Simulation summary

compound, space group, measured, functional, volume [Å³ per atom]
ε-InSe, P-6m2, -, PBE+D3, 30.2
GePtSi3Ta2W, "Pm, #6", -, PET-OMat-S (machine-learned potential), 15.5
CdSSeZn, "Pmc21, #26", -, r2SCAN, 23.9
ClI3K4Na4O2, "Amm2, #38", -, MACE-MPA-0 (machine-learned potential), 30.8
GaF3, R-3c, "volume 11.77 Å³/atom (293 K, diffraction)", LDA, 10.9
3C-SiC, F-43m, volume 10.35 Å³/atom (diffraction), revPBE, 10.7
F2Ge, "P41212, #92", F2Ge (P212121): volume 16.73 Å³/atom (diffraction), PBE, 18.9
C3Ta2Zr, "P-3m1, #164", -, PET-MAD-S 1.6 (machine-learned potential), 11.7
HgMg2O4Zn, "Amm2, #38", -, PBE, 14.2
Hg4ZnS5, R3m, -, MACE-MPA-0 (machine-learned potential), 25.7
Cl2LiNa, "P4/mmm, #123", -, PET-MAD-S 1.6+D3(BJ) (machine-learned potential), 19.1
AlIn2GaTe4, I222, -, r2SCAN, 30.8
HfSe4Zr, "C2/m, #12", -, optB88-vdW, 25.9
D019 Ti3Sn, P63/mmc, -, PET-OMat-S (machine-learned potential), 18.0
MoSi6W2, "C2/m, #12", -, r2SCAN, 13.4
YAlF6, P4/mmm, -, PBE, 16.6